Computed values

cobalt zirconium silicide Co2ZrSi2 (space group I4/mmm, tetragonal) by DFT (PBEsol) => volume 13.2 Å³ per atom
B3 AlP by HSE06@PBE => computed band gap 2.30 eV [experiment: band gap 2.5 eV]
ordered Zn0.75Cd0.25O (space group Pm-3m, cubic) by DFT (PBE) => energy of formation -1.11 eV per atom
L11 PtCu (space group R-3m), at 20 GPa by DFT (PBEsol) => resistivity times mean free path, ρλ (along c) 13.83 10⁻¹⁶ Ω m²
Ti2CN (space group P4/mmm, tetragonal), 1/1 superlattice by GFN1-xTB (tight binding) => volume 9.5 Å³ per atom
scandium lead selenide Sc3PbSe4 (space group Pm-3m, cubic) by DFT (PBEsol) => volume 22.0 Å³ per atom
antifluorite Li2Se (space group Fm-3m, cubic), under an applied pressure of 6 GPa by DFT (PBE) => hole mass (harmonic mean over directions) 0.531 m_e
indium aluminum phosphide In2AlP3 (space group I-4m2, tetragonal) by DFT (PBEsol) => elastic Debye temperature 342.6 K